First-principles data

According to GGA-PBEsol, ZrGeSi (Cmcm) has a modulus of rigidity (G) of 91 GPa and a tensile modulus of 222 GPa.
At the r²SCAN+rVV10 level, Y<sub>3</sub>InS (Pnma) shows a modulus of rigidity (G) of 41 GPa and a tensile modulus of 102 GPa.
According to r²SCAN, the (501) surface of HfSnO4 (P2/m) has a VBM depth below vacuum of 7.65 eV.
At the r²SCAN+U level, fayalite (Fe<sub>2</sub>SiO<sub>4</sub>) shows a V/N of 11.1 Å³ per atom. Measurements on Fe2SiO4 (Pnma) find a volume of 11.01 Å³/atom (diffraction).
According to r²SCAN, CoRu<sub>3</sub>(10-11) surface (P6<sub>3</sub>/mmc) has a surface formation energy of 2.97 J/m2.
At the RPBE level, YPaAs<sub>2</sub>(001) surface (P4/nmm) (slab: large) shows a DFT (RPBE) adsorption energy for H* of 0.78 eV, a ΔE_CO* (RPBE) of -0.45 eV and a RPBE adsorption energy of H relative to that of CO of 1.23 eV.
According to HSE, KHTeO3 (P21/c) has a calculated band gap of 3.65 eV.
At the r²SCAN level, NaCoMnO<sub>4</sub> (Pmmn) shows a V/N of 10.9 Å³ per atom.
According to r²SCAN, Li<sub>2</sub>CaAl<sub>4</sub>Te<sub>8</sub> (P-4) has a density of 3.92 g/cc, a decomposition energy ΔE<sub>d</sub> (compound minus competing phases) of 65 meV/atom and an atomization energy per atom of 3.35 eV atom⁻¹.
According to the study of a defect in HSE06 (on r²SCAN's structures), substitutional F on the O site (F<sub>O</sub>) in NdGeSbO<sub>6</sub> (P312) (remark: 4f levels left out) has an impurity donor depth below the bottom of the conduction band with the HSE06 hybrid functional of 1.11 eV, an E<sub>A</sub> − E<sub>VBM</sub> of the defect (HSE06) of 4.38 eV and a HSE06 depth of the defect's deepest level from the nearer band edge of 1.11 eV.
At the r²SCAN level, Be<sub>2</sub>Ga<sub>2</sub>Al<sub>4</sub>O<sub>11</sub> (C2/c) shows a bulk modulus B<sub>0</sub> of 226 GPa.
At the r²SCAN+rVV10 level, NiNb<sub>3</sub>F<sub>18</sub> (R32) shows a bulk modulus B<sub>0</sub> of 26 GPa.
At the r²SCAN level, BaMg3Ga2Ge2O10Cl2 (P-1) shows a density of 4.36 g/cc, a decomposition energy ΔE<sub>d</sub> (compound minus competing phases) of 35 meV/atom and an atomization energy per atom of 5.00 eV atom⁻¹.
At the HSE level, Hf10Ge9TeO40 (C2) shows a calculated band gap of 3.86 eV.
At the HSE level, Si<sub>39</sub>C<sub>41</sub> (Cm) shows a density of 3.24 g/cc.
According to r²SCAN, Lu8O11 (P1) has a modulus of rigidity (G) of 69 GPa and a tensile modulus of 178 GPa.